Simulation summary

crystal & symmetry & system & experimental value & theory & remark & result \\
\hline
La2Al2I & P63/mmc & neutral La-on-Al antisite, 30-atom cell & - & DFT-r2SCAN & - & mean radial displacement of the defect's first coordination shell (positive outward) -0.117 Å; largest atomic shift in the host crystal 0.470 Å \\
ordered SnMg0.5Cd0.5O2 & - & sheet & - & DFT-PBE & doubtful: it includes the strain energy of another functional's geometry & mixing enthalpy ΔH_mix with respect to SnCdO2 and SnMgO2 in the same 2D structure 2.290 meV/atom \\
Hg2STe & R3m & - & - & DFT-PBEsol & - & density of electronic states g(E) within roughly 0.4 eV on either side of the Fermi level 0.106 states/eV per atom \\
rhombohedral lanthanum yttrium aluminum oxide (LaYAl2O6) & R32 & neutral lanthanum-on-yttrium antisite defect, 40-atom cell, from the pure elements & - & DFT-PBEsol & - & formation enthalpy -0.1 eV \\
trigonal SSe5Sn3 & P31m & - & - & r2SCAN+D3(BJ) & - & harmonic mean of the directional hole effective masses 1.087 m₀ \\
(110)-oriented chalcopyrite CuGaSe2 surface & - & 5.9 Å film & - & DFT (LDA) & - & average nearest-neighbor distance 2.337 Å; separation of the film's two opposite outermost atomic planes 4.487 Å; closest atom–atom distance 2.303 Å \\
Zr2NbMn8Al & P3m1 & - & - & SevenNet-0 (machine-learned potential) & - & Voigt–Reuss–Hill shear modulus 29.03 GPa; VRH-averaged elastic modulus E 82.40 GPa; stiffness matrix element C11 212.5 GPa; stiffness matrix element C12 150.3 GPa; stiffness matrix element C13 145.3 GPa; stiffness matrix element C33 223.2 GPa \\
orthorhombic IrRu3 intermetallic & Imm2 & - & - & DFT-PBE & doubtful: it includes the strain energy of another functional's geometry & mixing energy relative to Ru and Ir in the P63/mmc structure -63.85 meV/atom \\
TaNbTe8 & P422 & - & - & DFT (LDA) & - & ΘD (elastic) 177.7 K \\
MnBi2Se2Te2 & R-3m & - & - & LDA (VWN) & - & magnetization M 0.7 μ_B/atom \\
low quartz (O2Si) & - & - & band gap 8.9 eV (hexagonal, direct) & DFT-r2SCAN & - & computed widest gap in the density of states around EF 6.736 eV; computed highest occupied to lowest unoccupied eigenvalue gap 6.736 eV \\
monoclinic ordered W0.5Mo0.5S2 & Cm & sheet, 2 layers & W0.5Mo0.5S2 (alloy, P63/mmc): optical gap 1.87 eV (1 layer, reflectance contrast at room temperature) & MS2 & - & computed band gap 1.3 eV \\
monoclinic AsNiSe3 & C2/m & - & - & LDA (VWN) & - & density of electronic states g(E) within roughly 0.4 eV on either side of the Fermi level 0.585 states/eV per atom \\
ordered In0.5Ga0.5S0.5Te0.5 & - & sheet & - & LAK & doubtful & VBM depth below vacuum 5.4 eV \\
(010)-oriented alpha-O5V2 surface & Pmmn & 11.5 Å film & bulk O5V2 (layered bulk O5V2, Pmmn): optical gap 2.35 eV (optical measurement from earlier literature) & DFT-HSE06 & - & computed band gap 2.6 eV \\
(001)-oriented body-centered tetragonal In surface & - & 9.1 Å film & In (I4/mmm): mean surface energy 0.674 J/m² (high temperature, near melting point) & DFT-PBE & - & specific surface energy 0.4 J/m2 \\